First-principles data

crystal  space group  system  functional  result  experiment
tetragonal CuInTe2 (copper indium ditelluride)  I-42d  under biaxial strain of -1% in the (110) plane  HSE06 hybrid DFT  frequency of the lowest Γ-point optical mode (negative values denote imaginary frequencies) 50.56 cm-1  -
tetragonal NbLaBa2O6  I4/m  uniaxially strained by +0.8% along [100]  DFT (PBEsol)  frequency of the lowest Γ-point optical mode (negative values denote imaginary frequencies) -62.02 cm-1  -
tetragonal Sc2CdO4  P-42m  at the lattice parameters of CdGa2O4  SevenNet-l3i5 (machine-learned potential)  frequency of the lowest Γ-point optical mode (negative values denote imaginary frequencies) 44.75 cm-1  -
La3Zn2Ge  P4/mmm  -  SevenNet-l3i5 (machine-learned potential)  frequency of the lowest Γ-point optical mode (negative values denote imaginary frequencies) 49.58 cm-1  -
hexagonal Al3CoRu2Ti3  P-62m  -  r2SCAN meta-GGA  frequency of the lowest Γ-point optical mode (negative values denote imaginary frequencies) 122.4 cm-1  -
monoclinic Ga3BN2P2  Pm  -  DFT (PBEsol)  frequency of the lowest Γ-point optical mode (negative values denote imaginary frequencies) 89.84 cm-1  -
Ba2HfSe4  I4/mmm  +1% biaxial strain in the (001) plane  DFT (PBEsol)  frequency of the lowest Γ-point optical mode (negative values denote imaginary frequencies) -27.16 cm-1  -
rhombohedral Zn4MgSSe4  R3m  -  r2SCAN meta-GGA  frequency of the lowest Γ-point optical mode (negative values denote imaginary frequencies) 35.37 cm-1; relative permittivity ε_r (electronic contribution, averaged over directions) 5.742; zero-frequency electronic refractive index (directional average) 2.396; double refraction (n_e − n_o) -0.029  -
trigonal Ga6P4AsSb  P3m1  -  GFN1-xTB (tight binding)  frequency of the lowest Γ-point optical mode (negative values denote imaginary frequencies) 12.16 cm-1  -
BaScB2O6  R-3  -  r2SCAN meta-GGA  frequency of the lowest Γ-point optical mode (negative values denote imaginary frequencies) 23.48 cm-1  -
hexagonal KGeSb  P63mc  -  PET-OMAD-S (machine-learned potential)  frequency of the lowest Γ-point optical mode (negative values denote imaginary frequencies) 36.40 cm-1  -
cubic ZnCs2GeCl6  Fm-3m  -  PET-OMAD-S (machine-learned potential)  frequency of the lowest Γ-point optical mode (negative values denote imaginary frequencies) 27.53 cm-1  -
hexagonal PbAt2  P63mc  uniaxially strained by -1.2% along [11-20]  DFT-LDA  frequency of the lowest Γ-point optical mode (negative values denote imaginary frequencies) 14.10 cm-1  -
monoclinic AlIn2P2As  Cm  1.5 GPa  SevenNet-0+D3(BJ) (machine-learned potential)  frequency of the lowest Γ-point optical mode (negative values denote imaginary frequencies) 42.17 cm-1  -
rhombohedral Na3Cs3P2  R-3m  -  DFT (PBEsol)  frequency of the lowest Γ-point optical mode (negative values denote imaginary frequencies) 17.68 cm-1  -
hexagonal SrO (strontium monoxide)  P63/mmc  initially wurtzite  DFT-LDA  frequency of the lowest Γ-point optical mode (negative values denote imaginary frequencies) 125.0 cm-1; relative permittivity ε_r (electronic contribution, averaged over directions) 3.450; zero-frequency electronic refractive index (directional average) 1.857; double refraction (n_e − n_o) 0.015  SrO (Fm-3m): electronic permittivity 3.46; SrO (rock-salt, Fm-3m): refractive index 1.87 (at 589 nm)
Pb2Mg2S3Se  Pmm2  -  r2SCAN meta-GGA  frequency of the lowest Γ-point optical mode (negative values denote imaginary frequencies) -57.97 cm-1  -
trigonal Zr2Hf2CN3  P-3m1  -  HSE06 hybrid DFT  frequency of the lowest Γ-point optical mode (negative values denote imaginary frequencies) 98.87 cm-1  -
monoclinic TiTaGe2Si2  C2  -  PET-OMAD-S (machine-learned potential)  frequency of the lowest Γ-point optical mode (negative values denote imaginary frequencies) 132.1 cm-1  -
monoclinic ZnCd3S3Te  Pm  -  HSE06 hybrid DFT  frequency of the lowest Γ-point optical mode (negative values denote imaginary frequencies) 44.44 cm-1  -
trigonal Pt2ZrSSe5  P3m1  uniaxially strained by +1.5% along [0001]  r2SCAN+D3(BJ)  frequency of the lowest Γ-point optical mode (negative values denote imaginary frequencies) 22.86 cm-1  -
tetragonal InBiO2S  P4mm  -  DFT (PBEsol)  frequency of the lowest Γ-point optical mode (negative values denote imaginary frequencies) 80.32 cm-1; relative permittivity ε_r (electronic contribution, averaged over directions) 7.118; zero-frequency electronic refractive index (directional average) 2.668; double refraction (n_e − n_o) -0.256  -
rhombohedral LaTeF  R-3m  -  r2SCAN meta-GGA  frequency of the lowest Γ-point optical mode (negative values denote imaginary frequencies) 14.26 cm-1; relative permittivity ε_r (electronic contribution, averaged over directions) 5.928; zero-frequency electronic refractive index (directional average) 2.435  -
rhombohedral Ga3RuMg2  R-3m  (0001) biaxial strain, ε_∥ = -3%, ε_⊥ = 0  HSE06 hybrid DFT  frequency of the lowest Γ-point optical mode (negative values denote imaginary frequencies) 56.66 cm-1  -
trigonal In3Pd2  P-3m1  uniaxially strained by -2.4% along [0001]  DFT (PBEsol)  frequency of the lowest Γ-point optical mode (negative values denote imaginary frequencies) 89.87 cm-1  -
trigonal Mg2STe  P3m1  under biaxial strain of +0.75% in the (0001) plane  PET-OMAD-S (machine-learned potential)  frequency of the lowest Γ-point optical mode (negative values denote imaginary frequencies) 57.88 cm-1  -
corundum-type indium sulphide  -  (10-10) biaxial strain, ε_∥ = +1%, ε_⊥ = 0  r2SCAN meta-GGA  frequency of the lowest Γ-point optical mode (negative values denote imaginary frequencies) 63.54 cm-1  -
rhombohedral ZnMg4O5  R3m  -  HSE06 hybrid DFT  frequency of the lowest Γ-point optical mode (negative values denote imaginary frequencies) 75.78 cm-1  -
monoclinic InSn  C2/m  -  DFT (PBEsol)  frequency of the lowest Γ-point optical mode (negative values denote imaginary frequencies) 29.33 cm-1  -
eta-Sn4Au  Ccce  uniaxially strained by +3% along [100]  r2SCAN meta-GGA  frequency of the lowest Γ-point optical mode (negative values denote imaginary frequencies) 27.34 cm-1  -
Ta5Pt  Cmmm  -  DFT (PBEsol)  frequency of the lowest Γ-point optical mode (negative values denote imaginary frequencies) 85.32 cm-1  -
2H delafossite silver aluminium oxide  -  -  r2SCAN meta-GGA  frequency of the lowest Γ-point optical mode (negative values denote imaginary frequencies) 47.42 cm-1; mean κ_lat (T = 300 K) 42.46 W/(m K); lattice thermal conductivity κ_⊥ (normal to c) at room temperature 45.42 W/(m K); κ_ph ∥ c at room temperature 36.55 W/(m K); κ_l,avg (300 K, no isotope scattering) 43.02 W/(m K)  -